When α-NaH2N [Fddd] is calculated with GGA-PBEsol (remark: without LO-TO splitting), the highest zone-center phonon frequency is 3351 cm-1. As measured, it has a highest zone-centre phonon of 3258 cm⁻¹ (powder, 295 K, Raman spectroscopy).

When delta-NbN is calculated with GGA-PBE (remark: without LO-TO splitting), the highest zone-center phonon frequency is 378 cm-1.

We ran PET-OMat-S (machine-learned potential) on Hf4CSb4 [I4/mmm] (remark: without LO-TO splitting) and found that its highest zone-center phonon frequency is 356 cm-1.

We ran PBE+D3(BJ) on HfSiSe [P4/nmm] (remark: without LO-TO splitting) and found that its highest zone-center phonon frequency is 341 cm-1.

We ran MACE-MPA-0 (machine-learned potential) on RuFe2Pd [P4/mmm] (remark: not the ground state; without LO-TO splitting) and found that its highest zone-center phonon frequency is 210 cm-1.

We ran GGA-PBEsol on SnSi3 [P3m1] (uniaxial strain ∥ [1-100]: +3.6%) (remark: without LO-TO splitting) and found that its highest zone-center phonon frequency is 452 cm-1.

When diamond (C) is calculated with PET-OMat-S (machine-learned potential) (remark: without LO-TO splitting), the highest zone-center phonon frequency is 1245 cm-1. Experimentally, it has a highest zone-centre phonon of 1332 cm⁻¹ (diamond, single crystal, T2g, Raman).

We ran PBE+D3 on Cd2SeTe [P3m1] (-1.5% biaxial strain in the (0001) plane) (remark: without LO-TO splitting) and found that its highest zone-center phonon frequency is 179 cm-1.

We ran PET-OMat-S (machine-learned potential) on In2PAs [P-4m2] ((001) in-plane biaxial strain of +2.25%, no out-of-plane cell relaxation) (remark: without LO-TO splitting) and found that its highest zone-center phonon frequency is 264 cm-1.

We ran MACE-MPA-0 (machine-learned potential) on Ba3SrTaNbS9 [P3m1] (remark: without LO-TO splitting) and found that its highest zone-center phonon frequency is 424 cm-1.

We ran MACE-MPA-0 (machine-learned potential) on SnGeTe2 [Cm] (remark: without LO-TO splitting) and found that its highest zone-center phonon frequency is 152 cm-1.

We ran MACE-MPA-0 (machine-learned potential) on BaCaSn2O6 [Imm2] (remark: without LO-TO splitting) and found that its highest zone-center phonon frequency is 690 cm-1.